{"compound": "Fe2AlSb", "space_group": "P-3m1", "method": "r2SCAN+rVV10", "volume [Å³ per atom]": 16.9}
{"compound": "NaCdAs", "space_group": "P63mc", "method": "r²SCAN", "shear modulus [GPa]": 26, "Young's modulus [GPa]": 67}
{"compound": "CrV3O8", "space_group": "C2", "system": "transition: Curie", "method": "HSE06 fit to orders, Monte Carlo", "Curie temperature by the fit to orders in HSE06 [K]": 87}
{"compound": "W3Se5S5", "space_group": "P1", "method": "HSE", "calculated least direct gap [eV]": 2.12}
{"compound": "AlOBr", "space_group": "Pca21", "method": "G0W0 with spin-orbit coupling", "calculated band gap [eV]": 5.95}
{"compound": "V3As2Se3", "space_group": "P21/m", "method": "HSE06+D3", "calculated band gap [eV]": 0.00}
{"compound": "NbO2", "space_group": "P-421m", "system": "spin polarization neglected", "method": "r²SCAN", "volume [Å³ per atom]": 11.7, "measured": "NbO2 (I41/a): volume = 11.69 Å³/atom (diffraction)"}
{"compound": "Zn3GeO5", "space_group": "P-1", "method": "r²SCAN", "volume [Å³ per atom]": 13.3}
{"compound": "Ba3SrCu2Se4", "space_group": "P6322", "method": "r²SCAN", "density [g/cm³]": 5.36, "energy above competing phases [meV/atom]": 370, "cohesive energy [eV/atom]": 4.12}
{"compound": "FeNi5Ge3", "space_group": "Pnma", "method": "r²SCAN", "formation energy [eV per atom]": -0.17}
{"compound": "BeInAlSiS6", "space_group": "P31", "method": "a learned potential, on a structure that the potential relaxed and DFT didn't", "volume by a learned potential, on a structure that it relaxed and DFT didn't [Å³ per atom]": 20.19, "formation energy by a learned potential, on a structure that it relaxed and DFT didn't [eV per atom]": -0.973, "energy above rivals by a learned potential, on a structure that it relaxed and DFT didn't [meV per atom]": 47}
{"compound": "Sc4Zr5S9(10-10)", "space_group": "P-6m2", "method": "r2SCAN+rVV10", "surface energy [J/m²]": 1.51}
{"compound": "WNF", "space_group": "Imma", "system": "spin polarization neglected", "method": "r²SCAN", "formation energy [eV per atom]": -0.96}
{"compound": "Ta7Si", "space_group": "P4/mmm", "method": "r²SCAN", "calculated band gap [eV]": 0.00}
{"compound": "Mn2CrSbS6", "space_group": "Cm", "method": "r2SCAN+rVV10", "density [g/cm³]": 3.98, "energy above competing phases [meV/atom]": 64, "cohesive energy [eV/atom]": 3.95, "states at Fermi level [per eV per atom]": 0.11}
{"compound": "CuMoF5", "space_group": "C2/c", "method": "r2SCAN+U", "volume [Å³ per atom]": 13.8}
{"compound": "NbSbSe4", "space_group": "P3", "method": "r2SCAN+rVV10", "density [g/cm³]": 5.82, "energy above competing phases [meV/atom]": 35, "cohesive energy [eV/atom]": 4.00, "states at Fermi level [per eV per atom]": 0.22}
{"compound": "Hf7Fe6Ge6H8", "space_group": "I4/mmm", "method": "r²SCAN", "formation energy [eV per atom]": -0.42}
{"compound": "MnFe11B24", "space_group": "Pm", "method": "r²SCAN", "volume [Å³ per atom]": 7.1}
{"compound": "NiPd", "space_group": "R-3m", "method": "r²SCAN", "volume [Å³ per atom]": 13.1}
{"compound": "Tl2O(10-13)", "space_group": "P-3m1", "method": "r2SCAN+rVV10", "surface energy [J/m²]": 0.36}
{"compound": "BaReO3", "space_group": "Pnnm", "system": "(011) surface", "method": "r²SCAN", "surface energy [J/m²]": 0.50}
{"compound": "Au3SeF", "space_group": "P63/mmc", "method": "r2SCAN+rVV10", "magnetic moment [μB per atom]": 0.00}
{"compound": "Sr4HfTiO8", "space_group": "Cmmm", "system": "pH: 7", "method": "a Pourbaix diagram (r2SCAN, with tabulated energies of ions and oxides)", "driving force to decompose in water at pH 7 and 1.23 V [eV per atom]": 0.41, "share of its atoms other than O and H that dissolve or leave as gas at pH 7 and 1.23 V [%]": 67, "volume of the solids with oxygen that it turns into at pH 7 and 1.23 V, over its own": 0.3}